Calculated properties

According to PBEsol, a Ca2AuN(110) slab (space group Cmcm) (6.8 Å film) has an E_vac − E_CBM of 2.47 eV.

At the r2SCAN+SOC level, a Cu5In(100) slab (space group Cmmm) (7.6 Å film) shows a surface formation energy of 1.38 J m-2.

According to HSEsol, YInAl2 (space group P4/mmm) has a N(E) within ~0.4 eV of EF of 0.298 states/eV per atom.

At the B1WC level, Sr6SnGeO2 (space group Imm2) shows a cell volume per atom of 25.8 A^3/atom.

According to r²SCAN, the (10-11) surface plane of tin sesquiselenide (Sn2Se3) (space group R-3c) (8.7 Å film) has an electron work function of 5.18 eV.

According to optPBE-vdW, the (010) surface plane of thallium manganese chloride (TlMnCl3) (space group Pnma) (7.5 Å film) has an ionization energy of 5.94 eV.

According to PBEsol, infinite-layer SrCuO2 has a lattice parameter a of 3.885 angstrom and a cell parameter along the c axis of 3.423 angstrom. In experiments on it, a = 3.925 Å (synthesised at high pressure and temperature).

At the HSE06 level, a Ta2WMo3N4(110) slab (space group P4mm) (4.2 Å film) shows a N(E) within ~0.2 eV of EF of 0.581 states/eV per atom.

According to PBEsol, HoCoIn5 (space group P4/mmm) has a lattice parameter a of 4.507 angstrom and a cell parameter along the c axis of 7.379 angstrom. Experimentally, it has a = 4.547, c = 7.411 Å (diffraction).

According to r²SCAN, BaPd4Ge4 (space group I4/m) has a cell volume per atom of 20.0 A^3/atom.

At the BLYP level, TaCo2NiSi5 (space group P3m1) shows a N(E) within ~0.2 eV of EF of 0.215 states/eV per atom.

At the HISS level, a Tl2RuCl2Br4(001) slab (space group C2/m) (11.7 Å film) shows an ionization energy of 7.09 eV.